{"formula": "2H-BaMnO3", "sg": "P63/mmc", "xc": "SevenNet-l3i5 (machine-learned potential)", "remark": "not the ground state", "V/N [Å3/atom]": 14.4, "expt.": "volume = 13.54 Å³/atom (diffraction)"}
{"formula": "hexagonal Mo3S8Ta", "sg": "P-6m2, no. 187", "case": "-1.5% biaxial strain in the (0001) plane", "xc": "GFN1-xTB (tight binding)", "remark": "doubtful: it relaxed to a cell whose proportions differ from the given one's by over 8%", "V/N [Å3/atom]": 17.2}
{"formula": "orthorhombic F3MnO3V2", "sg": "Pmn21, no. 31", "xc": "r2SCAN", "magnetization M [Bohr magnetons per atom]": 0.89}
{"formula": "orthorhombic Co2NiRuSi8", "sg": "Cmmm, no. 65", "case": "-1% biaxial strain in the (001) plane", "xc": "PBEsol", "density of states within about 0.4 eV of the Fermi energy [states/eV per atom]": 0.324, "ΔE vs. the undeformed cell [meV/atom]": 2.251, "mean biaxial stress (tension positive) [GPa]": -2.882}
{"formula": "rhombohedral ordered Sn0.125Ge0.875", "sg": "R3, no. 146", "case": "+3.6% biaxial strain in the (0001) plane", "xc": "PBE", "density of states within about 0.2 eV of the Fermi energy [states/eV per atom]": 0.341, "ΔE vs. the undeformed cell [meV/atom]": 15.46, "mean biaxial stress (tension positive) [GPa]": 2.749}
{"formula": "orthorhombic CrHf2N4Zr", "sg": "Pmm2, no. 25", "xc": "PBE", "theoretical E_g [eV]": 0.00}
{"formula": "cubic Ba2S6SbSc", "sg": "Fm-3m, no. 225", "xc": "LDA", "a [Å]": 9.800, "calculated density [g/cm3]": 4.473, "mean NN distance [Å]": 2.647}
{"formula": "tetragonal Cu6InSn", "sg": "P4/mmm, no. 123", "case": "+1% biaxial strain in the (001) plane", "xc": "PBE", "V/N [Å3/atom]": 14.7}
{"formula": "ZrNb3Si4", "sg": "Pmm2", "xc": "PET-MAD-S 1.6 (machine-learned potential)", "E_f [eV atom⁻¹]": -0.40}
{"formula": "monoclinic O5SnW", "sg": "Pm, no. 6", "case": "+1.2% uniaxial strain along [001]", "xc": "r2SCAN", "remark": "doubtful", "hole conductivity effective mass (directional harmonic mean) [m₀]": 2.181}
{"formula": "YScN2", "sg": "P4/mmm", "xc": "LDA", "E_f [eV atom⁻¹]": -2.20}
{"formula": "monoclinic AlAs2B3P2", "sg": "Cm, no. 8", "xc": "vdW-DF-C09", "E_f [eV atom⁻¹]": -0.12}
{"formula": "rhombohedral Co3Sn2Te2", "sg": "R-3m, no. 166", "xc": "SevenNet-0 (machine-learned potential)", "softest optical mode frequency at q = 0 (negative if unstable) [cm⁻¹]": 49.91}
{"formula": "orthorhombic Ba2LuMn4O8", "sg": "Cmmm, no. 65", "xc": "r2SCAN", "maximum atom-resolved spin moment [μB]": 4.210}
{"formula": "HfPtSe4", "sg": "C2/m", "case": "+2% biaxial strain in the (100) plane", "xc": "HSEsol", "theoretical E_g [eV]": 0.54}
{"formula": "hexagonal N3NbTa2", "sg": "P-6, no. 174", "xc": "SevenNet-l3i5 (machine-learned potential)", "V/N [Å3/atom]": 11.7}
{"formula": "SnCdF4", "sg": "R-3m", "xc": "PBE", "softest optical mode frequency at q = 0 (negative if unstable) [cm⁻¹]": 56.17, "⟨ε_∞⟩": 3.422, "static refractive index n(0) averaged over directions": 1.850, "n_e − n_o": 0.032}
{"formula": "tetragonal AlInN4Y2", "sg": "P-4m2, no. 115", "xc": "PET-OMat-S (machine-learned potential)", "c44 [GPa]": 53.76, "ν_H": 0.332, "longitudinal wave velocity of the polycrystalline aggregate [km s⁻¹]": 5.928, "transverse acoustic velocity v_T in polycrystalline form [km s⁻¹]": 2.975, "Debye temperature (elastic) [K]": 400.8}
{"formula": "rock-salt rubidium bromide", "xc": "revPBE+D3(BJ)", "E_f [eV atom⁻¹]": -2.04, "expt.": "formation enthalpy = -389.2 kJ/mol (298 K)"}
{"formula": "ferroelectric lithium metaniobate", "sg": "R3c, no. 161", "case": "-2% uniaxial strain along [1-100]", "xc": "r2SCAN", "V/N [Å3/atom]": 10.5, "expt.": "unstrained LiNbO3 (R3c): volume = 10.63 Å³/atom (293 K, diffraction)"}
{"formula": "SbTe4", "sg": "P4/mcc", "case": "+2.4% biaxial strain in the (001) plane", "xc": "PBEsol", "remark": "doubtful", "density of states within about 0.2 eV of the Fermi energy [states/eV per atom]": 0.494, "ΔE vs. the undeformed cell [meV/atom]": 13.09}
{"formula": "hexagonal ordered AlSe0.5S0.5", "sg": "P-6m2, no. 187", "xc": "PBE+D3(BJ)", "bulk modulus B_0 [GPa]": 33}
{"formula": "BaO", "sg": "P4/nmm", "xc": "rev-vdW-DF2", "calculated density [g/cm3]": 6.349, "mean NN distance [Å]": 2.579, "a [Å]": 4.653, "c [Å]": 3.705, "mean Ba-site bond distance (CN = 4) [Å]": 2.579, "expt.": "BaO (halite type, Fm-3m): density = 6.02 g/cm³"}
{"formula": "dyscrasite (Ag3Sb)", "sg": "Pmm2, no. 25", "xc": "PBE", "V/N [Å3/atom]": 20.1, "expt.": "volume = 18.69 Å³/atom (diffraction)"}